- MoPt2-type VNi₂: DFT-PBE cell length a 2.536 Å, lattice parameter b 3.562 Å, c lattice constant 7.613 Å, crystallographic density Dx 8.127 g/cc, average nearest-neighbor distance 2.523 Å, minimum interatomic distance 2.520 Å; vs experiment: a = 2.559, b = 3.549, c = 7.641 Å (diffraction, on the paper's own axes)
- HfZr2TiO8 (space group P2), F substituting for O (site 2 of 4), 1 in 32: DFT-r2SCAN substitution energy E_sub 0.4 eV
- C, P substitutional in a sheet, 1 of 32 replaced: DFT-PBEsol ionization energy 4.4 eV
- monoclinic Ru₂GeSi(100) slab (space group P2₁), 4.8 Å thick film: DFT-PBE WF 4.5 eV
- half-Heusler YNiBi: PW91 calculated band gap Eg 0.2 eV
- tetragonal Hf₃C₂N (space group I4/mmm): MACE-MPA-0 (machine-learned potential) formation energy per atom -1.3 eV/atom
- monoclinic Sb₄Se₃Te₃ (space group Cm), 2D slab, 1L nanosheet: DFT (LDA) (remark: doubtful) electron affinity χ 5.0 eV
- monoclinic BAl₂N₃ (space group Cm): MACE-MPA-0 (machine-learned potential) cell volume per atom 9 A^3/atom
- Na2MnTa3O8 (space group R3m): DFT-r2SCAN calculated band gap Eg 0.5 eV
- SnGeSb2Te5 (space group Cm), neutral Sb vacancy (site 1 of 2), 36-atom cell, from the pure elements: vdW-DF-cx (remark: doubtful: it includes the strain energy of another functional's geometry) formation energy 1.3 eV
- 1T'-TaTe₂(010) slab (space group C2/m), 3.6 Å thick film: DFT-PBEsol average nearest-neighbor distance 2.664 Å, slab thickness d between the centres of the outermost atoms 2.818 Å, minimum interatomic distance 2.664 Å
- hexagonal Ga₂TeS (space group P-6m2): PET-OMat-S+D3(BJ) (machine-learned potential) cell volume per atom 25 A^3/atom
- B31 MnP: MS2 net magnetic moment μ 0.7 μ_B/atom; vs experiment: saturation moment per atom 0.65 μB (saturation moment per Mn atom)
- Y4AsO4Cl (space group P2/m), neutral O vacancy (site 2 of 2), 30-atom cell, from the pure elements: DFT-PBE formation energy 6.3 eV
- monoclinic PtPdGeSi (space group Pm), neutral vacancy on the Ge sublattice (next to 4 Pd, 2 Pt and 2 Si), 32-atom simulation cell, with respect to the elemental phases: DFT-r2SCAN (remark: doubtful: it includes the strain energy of another functional's geometry) formation energy 0.4 eV
- Co (space group Fm-3m), (001) surface, 13.9 Å film: DFT-PBEsol WF 4.8 eV; vs experiment: Co (fcc, Fm-3m): work function 5 eV